Formula; Space group; System; measured; Functional; Mean atomic volume [Å^3/atom]
cubic LiNi2Si; Fm-3m; -; -; WC; 10
GaSb; R-3m; -; -; BEEF-vdW; 31
orthorhombic K3F2Br; Immm; -; -; SevenNet-l3i5 (machine-learned potential); 27
trigonal Zr4S5Te3; P3m1; -; -; rVV10; 26
B19 nitinol; Pmma; -; TiNi (P21/m): volume = 13.68 Å³/atom (diffraction); MACE-MPA-0 (machine-learned potential); 13
cubic TiTaNb2; F-43m; -; -; rVV10; 18
trigonal Ca2In2S5; P-3m1; +1.6% biaxial strain in the (0001) plane; -; HSE06+D3; 26
CdHg2S3; Cc; -; -; PBE0; 26
Li2BeS2; Ibam; -; -; DFT-r2SCAN; 15
fcc rhodium metal; -; -; volume = 13.75 Å³/atom (diffraction); DFT-PBEsol; 13
orthorhombic Mg3ZnO4; Pmmm; -2.4% biaxial strain in the (001) plane; -; rigid-ion Morse (force field); 9
monoclinic HfNb; P21/m; -; -; optB86b-vdW; 20
orthorhombic Au2B; Pnnm; -; -; HISS; 15
PtSi4C4Sn; P3m1; +1% biaxial strain in the (11-20) plane; -; DFT-HSE06; 13
tetragonal PtPd3Mn4; I4/mmm; -3.6% uniaxial strain along [100]; -; DFT-HSE06; 15
Cs2K2OCl2; I4/mmm; -; -; DFT-PBEsol; 32
orthorhombic PbCd3Se3Te; Pmm2; +1.5% biaxial strain in the (010) plane; -; DFT-PBEsol; 32
rhombohedral Sr2BiSbO6; R-3; -; -; DFT-PBEsol; 15
tetragonal ScPd2Au; P4/mmm; -; -; DFT-r2SCAN; 16
orthorhombic copper germanium sulfide (Cu2GeS3); Imm2; -; -; HSEsol; 18
orthorhombic GeSi7; Cmm2; -; -; GFN1-xTB (tight binding); 23
orthorhombic ScInZnSe3; Cmcm; -; -; MACE-MPA-0 (machine-learned potential); 25
r-boron nitride; -; at 1 GPa; BN (F-43m) at ambient pressure: volume = 5.91 Å³/atom (diffraction); DFT (LDA); 8
rhombohedral AuAlS2; R-3m; -; -; DFT (LDA); 19
Rb2LiYF6; Fm-3m; -; -; DFT-r2SCAN; 16
tetragonal NiAg2Zn3; P4/mmm; -; -; DFT-HSE06; 15
LaH2Br; R-3m; -; -; rVV10; 19
trigonal Ga3BN3As; P3m1; -; -; AM05; 13
Cr3Si-type Nb3Rh; -; -; volume = 16.73 Å³/atom (diffraction); AM05; 17
hexagonal Sc3Pb; P63/mmc; -; -; PET-OMat-S (machine-learned potential); 24
orthorhombic Pb2SnSe3; Immm; -; -; DFT-PBEsol; 28
Mg2ScWO6; R3; -; -; r²SCAN+D3(BJ)-ATM; 11